Computed values

## Ba1 C4 Co4 Sr1 [I422]
DFT (PBEsol) results
volume: 16.3 Å³/atom

## GaInP2 [P3m1]
DFT (PBEsol) results
volume: 22.7 Å³/atom

## GeBi2Te4 [R-3m], -3.6% uniaxial strain along [11-20]
GFN1-xTB (tight binding) results
volume: 28.1 Å³/atom
measured: unstrained GeBi2Te4 (R-3m): volume 29.61 Å³/atom (diffraction)

## MgZrPd2 [P63/mmc]
PET-MAD-S 1.6 (machine-learned potential) results
volume: 17.8 Å³/atom

## Ge1 Si7 Sn6 [Imm2], at 4 GPa
DFT (r2SCAN) results
volume: 24.8 Å³/atom

## Ti2Nb2MoNi [P4mm]
DFT (r2SCAN) results
volume: 15.8 Å³/atom

## C18H10Cl2O2Se2 [P-1]
rVV10 results
volume: 11.3 Å³/atom

## VMnCo4Ga2 [R-3m], R-3m order with 100% unlike pairs
DFT (r2SCAN) results
volume: 11.6 Å³/atom